We ran DFT-r2SCAN on Ti2B5 (space group R-3m) and found that its bulk modulus B0 is 254 GPa. Experimentally, LaNi2 (Fd-3m) has a volume of 16.56 Å³/atom (diffraction). We ran DFT-PBE on cubic Laves phase LaNi2 and found that its volume per atom is 16.7 Å³ per atom. We ran DFT-r2SCAN on LaYGeBr2 (space group R3m) and found that its volume per atom is 32.4 Å³ per atom. We ran DFT-r2SCAN on LuNi4InSi (space group F-43m) and found that its formation energy is 0.17 eV/atom. When Na2SiB3 (space group R-3m) is calculated with DFT-PBE, the net magnetization is 0.00 μB per atom. When Mn4Fe3Nb3O20 (space group Cmmm) is calculated with r2SCAN+U, the formation energy is -2.18 eV/atom. We ran DFT-r2SCAN on Ni3Fe2TcO8 (space group R-3m) and found that its formation energy is -1.51 eV/atom. In the lab, LiGaTe2 (chalcopyrite, I-42d) shows a band gap of 2.31 eV. We ran DFT-HSE06 on lithium gallium telluride (LiGaTe2) (space group P41212) and found that its calculated minimum direct energy gap is 2.47 eV. We ran r2SCAN+rVV10 on half-Heusler ErPtSb and found that its theoretical density is 11.67 g/cm^3 and its ΔE vs. competing phases is -193 meV atom⁻¹. When dichlorine tetroxide (Cl2O4) (space group P21) is calculated with rev-vdW-DF2, the net magnetization is 0.00 μB per atom. In experiments on Au3In (Pmmn), the volume is 17.98 Å³/atom (diffraction). We ran DFT-r2SCAN on epsilon-Au3In and found that its volume per atom is 18.4 Å³ per atom. We ran DFT-r2SCAN on Pt7Pb (space group I4/mmm) and found that its volume per atom is 16.2 Å³ per atom. We ran DFT-r2SCAN on Ra11Sb4Se5 (space group C2/m) and found that its theoretical density is 6.06 g/cm^3 and its cohesive energy Ec is 3.60 eV/atom. We ran r2SCAN+U on Sr3CaMnO5 (space group C2/m) and found that its volume per atom is 15.2 Å³ per atom. We ran r2SCAN+U on Dy2CrSbO7 (space group Imma) and found that its volume per atom is 12.0 Å³ per atom. When LiTlO (space group R-3m) is calculated with rev-vdW-DF2, the net magnetization is 0.00 μB per atom. We ran PBE0 on calcite-type zinc carbonate and found that its net magnetization is 0.00 μB per atom. When copper stannate (CuSnO3) (space group Cc) is calculated with DFT-r2SCAN, the theoretical density is 6.84 g/cm^3, the ΔE vs. competing phases is 109 meV atom⁻¹ and the cohesive energy Ec is 4.45 eV/atom. When FeRhF6 (space group R-3) is calculated with r2SCAN+U, the net magnetization is 0.62 μB per atom. We ran DFT-PBE on MgCrO2 (space group P2/c) and found that its theoretical density is 4.32 g/cm^3, its ΔE vs. competing phases is 189 meV atom⁻¹ and its cohesive energy Ec is 4.97 eV/atom. In experiments on HgTe (zincblende, F-43m), the band gap is 0.0 eV (298 K, zero-gap, direct). We ran rev-vdW-DF2 on cinnabar mercury telluride (space group P3121) and found that its calculated minimum direct energy gap is 0.59 eV. We ran DFT-r2SCAN on FeTiSiO5 (space group Cc) and found that its theoretical density is 3.86 g/cm^3, its ΔE vs. competing phases is 27 meV atom⁻¹ and its cohesive energy Ec is 6.24 eV/atom. Measurements on CoAsS (Pca21) find a volume of 14.51 Å³/atom (diffraction). We ran DFT-PBE on cobalt sulfarsenide (CoAsS) (space group P21/c) and found that its volume per atom is 14.9 Å³ per atom. When Ta4Os4Rh (space group I4/mmm) is calculated with DFT-PBE, the theoretical density is 18.32 g/cm^3, the ΔE vs. competing phases is 175 meV atom⁻¹, the cohesive energy Ec is 8.13 eV/atom and the Fermi-level density of states is 0.64 per eV per atom.